Simulation summary

When the (010) surface of Zr2FeSi2 (C2/m) (3.9 Å film) is calculated with r2SCAN meta-GGA, the near-Fermi-level density of states (DOS, window half-width ≈ 0.2 eV) is 0.933 states/eV per atom.
We ran HSE06 hybrid DFT on substitutional P on the In site in CuAu-ordered CuInS2 (substitution level 1/8) and found that its computed maximum bandgap in the neighbourhood of the Fermi energy is 1.183 eV and its computed HOMO-LUMO energy gap ΔEHL is 1.183 eV. In experiments on undoped CuInS2 (chalcopyrite), the band gap is 1.5 eV (direct, rounded value).
When substitutional Pb on the Si site in Sr5Ge2Si (I4/mcm) (substitution level 1/4) is calculated with HSE06 hybrid DFT (remark: doubtful: it includes the strain energy of another functional's geometry), the substitutional energy is -1.05 eV.
When Sc substituting for U in UAl2 (Fd-3m) (1 in 8) is calculated with DFT (PBEsol), the substitutional energy is -0.95 eV.
We ran HSE06 hybrid DFT on substitutional P on the O site (site 1 of 4) in Ba4Ru3O10 (Cmce) (substitution level 1/20) and found that its total spin magnetic moment of the cell is 5 Bohr magnetons and its max. atomic spin moment ms is 1.197 Bohr magnetons.
When a neutral Pd vacancy (site 2 of 4) in MoPd9Ag2 (P4/mmm) (24-atom cell) is calculated with r2SCAN meta-GGA, the mean outward displacement of first-shell atoms from the defect site is -0.030 Å and the maximum atomic displacement in the host lattice is 0.117 Å.
When the (100) surface plane of Pd3Se (Cmcm) (slab thickness = 7.7 Å) is calculated with DFT (PBEsol), the near-Fermi-level density of states (DOS, window half-width ≈ 0.2 eV) is 0.575 states/eV per atom.
When YIr3AlB (P6_3/mmc) is calculated with r2SCAN meta-GGA, the D_calc is 12.76 g/cc, the average nearest-neighbor distance is 2.497 Å, the a-axis lattice constant is 5.496 Å, the length of lattice vector c is 6.999 Å, the mean B–neighbor distance (6 nearest neighbors) is 2.362 Å and the mean Al–neighbor distance (6 nearest neighbors) is 2.362 Å.
When LiFeSn2O6 (R3) is calculated with LDA+SOC (remark: doubtful), the harmonic average of the effective mass of holes over crystal directions is 1.954 m_0.
We ran r2SCAN meta-GGA on CaZrO3 (Cmcm) and found that its enthalpy of formation is -3.54 eV atom⁻¹. Experiment gives CaZrO3 (Pnma) a formation enthalpy of -1767 kJ/mol, or -3.662 eV/atom (298 K, Kubaschewski's thermochemical tables).
We ran r2SCAN meta-GGA on the (11-20) surface of Pb2O3 (R-3) (5.8 Å film) and found that its E_vac − E_CBM is 4.32 eV.
We ran HSE06 hybrid DFT on the (0001) surface of Rh2NiAl4 (R-3m) (13.3 Å film) (remark: doubtful: it includes the strain energy of another functional's geometry) and found that its γ_surf is 1.62 J/m^2.
We ran LDA+U on ErNi2Ge2 (I4/mmm) and found that its net magnetic moment μ is 0.60 μB/atom.
We ran SevenNet-0 (machine-learned potential) on neutral antisite Ni on the Al sublattice in a sheet of Ni5AlSe2 (32-atom host supercell, chemical potentials taken from the elemental phases) and found that its E_f is 2.46 eV.
We ran DFT (PBEsol) on Ba4Zn3AgPb4 (Imm2) and found that its D_calc is 7.276 g/cc, its average nearest-neighbor distance is 3.038 Å, its a-axis lattice constant is 4.753 Å, its b is 19.44 Å, its length of lattice vector c is 8.308 Å and its mean Zn–neighbor distance (3 nearest neighbors) is 2.742 Å.
When a neutral O vacancy (site 1 of 4) in K3BiO4 (P-1) (supercell size: 32 atoms) is calculated with DD-RSH-CAM, the computed maximum bandgap in the neighbourhood of the Fermi energy is 3.841 eV and the computed HOMO-LUMO energy gap ΔEHL is 3.841 eV.